Simulation summary

As2Se3 (C2/m), two-dimensional (2D) nanosheet, 1 layer thick / SCAN / conduction band minimum below the vacuum level: 4.42 eV
3R-MoS2 (R3m), two-dimensional (2D) nanosheet, layer count 2 / optB86b-vdW (remark: doubtful) / conduction band minimum below the vacuum level: 4.39 eV [measured: MoS2 (P63/mmc): electron affinity = 4 eV]
AgInS2 (Pna21), (110) surface, 10.6 Å film / DFT-PBEsol / conduction band minimum below the vacuum level: 5.04 eV
CdMnS2(11-20) surface (R3m), t_film = 6.1 Å / DFT-PBEsol (remark: not the ground state) / conduction band minimum below the vacuum level: 4.47 eV
Ga4TeSeS2, two-dimensional (2D) nanosheet / DFT-r2SCAN (remark: doubtful) / conduction band minimum below the vacuum level: 3.97 eV
wurtzite GaAs(11-20) surface (P63mc), t_film = 10.1 Å / DFT-PBE / conduction band minimum below the vacuum level: 3.99 eV [measured: GaAs (F-43m): electron affinity = 4.05 eV (revised for more recent band gap values)]
half-Heusler YPtSb(110) surface, t_film = 11.5 Å / DFT-PBE (remark: doubtful: the k-points may have missed a band edge, or a crossing of bands) / conduction band minimum below the vacuum level: 3.60 eV
Si3GeSn2(100) surface (Imm2), film thickness: 8.2 Å, termination: H / DFT-PBEsol / conduction band minimum below the vacuum level: 3.64 eV
hexagonal-diamond Ge (P63/mmc), (0001) surface, 6.7 Å film, hydrogen-capped / DFT-PBE / conduction band minimum below the vacuum level: 4.15 eV
2H-SnS2 (P-3m1), two-dimensional (2D) nanosheet, layer count 3 / DFT (LDA) / conduction band minimum below the vacuum level: 5.55 eV [measured: SnS2 (P-3m1): electron affinity = 4.24 eV]
MnCoF4, (100)-oriented slab, thickness ≈ 10 Å, indexed as {110} in the underlying tetragonal cell / PBE+U (remark: not the ground state) / conduction band minimum below the vacuum level: 3.85 eV
anatase HfO2(110) surface, t_film = 7.0 Å / BLYP / conduction band minimum below the vacuum level: 2.10 eV [measured: HfO2 (phase not stated): electron affinity = 2.7 eV]
WMoS3Te, two-dimensional (2D) nanosheet / DFT-HSE06 (remark: doubtful) / conduction band minimum below the vacuum level: 4.29 eV
BaSrBi(100) surface (I4/mmm), t_film = 5.1 Å / DFT (LDA) / conduction band minimum below the vacuum level: 0.38 eV
In2TeSe (P3m1), two-dimensional (2D) nanosheet, 1 layer thick / PBEsol+D3 (remark: doubtful) / conduction band minimum below the vacuum level: 4.54 eV
GeSb2Se2Te2 (R3m), two-dimensional (2D) nanosheet, 1 layer thick / DFT-HSE06 (remark: doubtful) / conduction band minimum below the vacuum level: 5.36 eV
Hf3Zr2S9Se (Cm), two-dimensional (2D) nanosheet, 1 layer thick / PBE0@PBE / conduction band minimum below the vacuum level: 4.39 eV
TiO2-II (Pbcn), (001) surface, 12.2 Å film / DFT-HSE06 / conduction band minimum below the vacuum level: 3.93 eV [measured: TiO2 (rutile, P42/mnm): electron affinity = 4 eV (single crystal, derived from Au barrier height, assuming effective mass 9 m0, Au Schottky barrier)]
PbSn4Se5(110) surface (I4/mmm), t_film = 12.0 Å / DFT-PBEsol / conduction band minimum below the vacuum level: 3.69 eV
PbS (P63mc), (10-10) surface, 3.6 Å film / DFT-r2SCAN / conduction band minimum below the vacuum level: 3.35 eV [measured: PbS (Fm-3m): electron affinity = 4.6 eV (300 K)]
zincblende AlP(110) surface (F-43m), t_film = 7.8 Å / DFT-HSE06 / conduction band minimum below the vacuum level: 4.11 eV
SrI2 (Pnma), (100) surface, 12.6 Å film / PBE+D3 / conduction band minimum below the vacuum level: 2.43 eV
SiGe(010) surface (Imm2), film thickness: 11.9 Å, termination: H / DFT-PBE / conduction band minimum below the vacuum level: 3.48 eV
rutile-type ZrO2 (P42/mnm), (100) surface, 7.4 Å film / HSE06@PBE / conduction band minimum below the vacuum level: 3.21 eV [measured: ZrO2 (phase not stated): electron affinity = 2.5 eV]
InAl2AsSb2(100) surface (I-4m2), t_film = 8.6 Å / LAK / conduction band minimum below the vacuum level: 3.91 eV
InGaN2(11-20) surface (P3m1), t_film = 8.4 Å / DFT (LDA) / conduction band minimum below the vacuum level: 5.03 eV
rutile GeO2 (P42/mnm), (100) surface, 8.9 Å film / DFT-PBE / conduction band minimum below the vacuum level: 6.11 eV
α-GeS, two-dimensional (2D) nanosheet, layer count 2 / PBE0@PBE / conduction band minimum below the vacuum level: 2.85 eV [measured: GeS (Pnma): electron affinity = 4.11 eV (photoemission ionisation energy minus band gap)]
anti-Ruddlesden-Popper Ca4P2O(100) surface, t_film = 11.3 Å / DFT-r2SCAN / conduction band minimum below the vacuum level: 2.52 eV
SnSSe (C2/m), two-dimensional (2D) nanosheet, layer count 2 / DFT (LDA) / conduction band minimum below the vacuum level: 5.46 eV
CaMg2Bi2(11-20) surface (P-3m1), t_film = 9.5 Å / DFT-r2SCAN / conduction band minimum below the vacuum level: 3.22 eV
CsICl2(10-10) surface (R-3m), t_film = 3.6 Å / DFT-PBEsol / conduction band minimum below the vacuum level: 3.73 eV